PBE+D3(BJ) predicts that Zn2GaAl3O8 [R-3m] has a volume of 9.9 A^3/atom.

DFT (PBEsol) predicts that substitutional aluminum on the mercury site in CsCl-type CaHg (1 out of 16) has a substitution energy E$_{sub}$ of 0.90 eV.

DFT (PBEsol) gives Nb$_{5}$CN$_{4}$ [I4/m] a stiffness matrix element C33 of 725.6 GPa and a stiffness matrix element C44 of 107.9 GPa.

PBEsol+D3 gives a SnGeO$_{4}$(110) slab [I4$_{1}$md] (9.4 Å thick film) (remark: doubtful: it includes the strain energy of another functional's geometry) a specific surface energy of 1.30 J/m2.

When PtAl2 (Fm-3m) is measured, the formation enthalpy is -252 kJ/mol (quoted from the de Boer and Pretorius compilations). DFT (PBEsol) gives fluorite-type PtAl2 [Fm-3m] a formation energy per atom of -0.86 eV atom⁻¹.

DFT (PBEsol) predicts that a PdNiGe$_{2}$(100) slab [Pmn2$_{1}$] (7.0 Å thick film) has a mean nearest-neighbour distance of 2.365 Å, a slab thickness between the outermost nuclei of 5.262 Å and a shortest interatomic contact of 2.288 Å.

DFT (PBE) predicts that neutral hydrogen in an interstitial position in 2H-silicon (supercell size: 36 atoms) has a maximum displacement of a host atom from its unrelaxed position of 0.431 Å.

PBE+D4 gives an Au$_{4}$Ag(10$\bar{1}$1) slab [R$\bar{3}$m] (7.6 Å thick film) a mean density of states in a window of roughly ±0.2 eV centred on E$_{F}$ of 0.302 states/eV per atom.

DFT (PBEsol) gives the (100) surface of CaMn2Ge2 [I4/mmm] (5.9 Å film) an electron work function of 3.84 eV.

When Mg (P63/mmc) is measured, the mean surface energy is 0.79 J/m². DFT (PBE) predicts that a fcc magnesium metal(001) slab (6.8 Å thick film) has a specific surface energy of 0.71 J/m2.

Experiment gives InTe (tetragonal TlSe-type, I4/mcm) a band gap of 0.4 eV (77 K, scanning tunnelling spectroscopy). r2SCAN+D3(BJ) predicts that indium monotelluride (InTe) [R3m] has a calculated minimum direct band gap of 0.585 eV.

DFT (PBEsol) gives the (010) surface of TiTaNbC3 [Imm2] (4.4 Å film) an electron work function of 3.55 eV.

DFT-LDA predicts that a MnCoB$_{4}$(110) slab [Pmm2] (4.7 Å thick film) (remark: doubtful: it includes the strain energy of another functional's geometry) has a specific surface energy of 2.82 J/m2.

DFT-LDA predicts that TaNbCN [I$\bar{4}$m2] (remark: doubtful: it includes the strain energy of another functional's geometry) has an enthalpy of mixing ΔH$_{mix}$ from the P4/mmm end members Nb$_{2}$CN and Ta$_{2}$CN of -6.639 meV atom⁻¹.

DFT (PBE) gives substitutional chlorine on the sulfur site (6-fold site) in a sheet of GeBi$_{2}$S$_{2}$Te$_{2}$ (1 out of 8) (remark: doubtful) a total magnetic moment per cell of 0.000 μ_B and a maximum local spin moment of 0.000 μ_B.

vdW-DF predicts that a sheet of O1-NiO2 [P-3m1] (1 layer) has a calculated minimum direct band gap of 1.415 eV.

TPSS gives substitutional hafnium on the titanium site in titanium monosilicide (TiSi) [Cmmm] (6.25% Hf doping) a mean density of states in a window of roughly ±0.4 eV centred on E$_{F}$ of 0.593 states/eV per atom.

AM05 gives InAl$_{2}$N$_{3}$ [P3m1] a calculated largest gap near E$_{F}$ of 1.020 eV and a calculated HOMO-LUMO gap of 1.020 eV.

DFT (PBE) predicts that a neutral palladium antisite on the selenium site in palladium(II) selenide (PdSe) [P$\bar{3}$m1] (supercell size: 36 atoms) has a mean density of states in a window of roughly ±0.4 eV centred on E$_{F}$ of 0.571 states/eV per atom.

HSE06@PBE gives ZnCdIn$_{4}$S$_{8}$ [F$\bar{4}$3m] a calculated bandgap energy of 2.07 eV.

DFT (PBEsol) gives TiPtGe [I-4m2] (under +0.8% of biaxial strain in the (001) plane (on the ordered crystal's own axes)) an a of 4.218 Å and a c-axis length of 5.865 Å.

DFT (PBE) gives In$_{3}$GaO$_{6}$ [R3] a density of 6.827 g cm⁻³, a mean nearest-neighbour distance of 2.077 Å, an a of 5.455 Å, a c-axis length of 14.45 Å, a mean separation ⟨d⟩ between indium and its 6 closest neighbors of 2.219 Å and a mean separation ⟨d⟩ between gallium and its 6 closest neighbors of 2.057 Å.

PBE+D3(BJ) gives a neutral selenium antisite on the bismuth site in BiSbSeTe$_{2}$ [P$\bar{1}$] (30-atom host supercell, chemical potentials taken from the elemental phases) (remark: doubtful) a defect formation enthalpy ΔH$_{f}$ of 1.46 eV.

DFT (PBE) predicts that substitutional lead on the indium site in a sheet of InGaSe$_{2}$ (1 out of 9) (remark: doubtful) has a total magnetic moment per cell of 0.500 μ_B and a maximum local spin moment of 0.097 μ_B.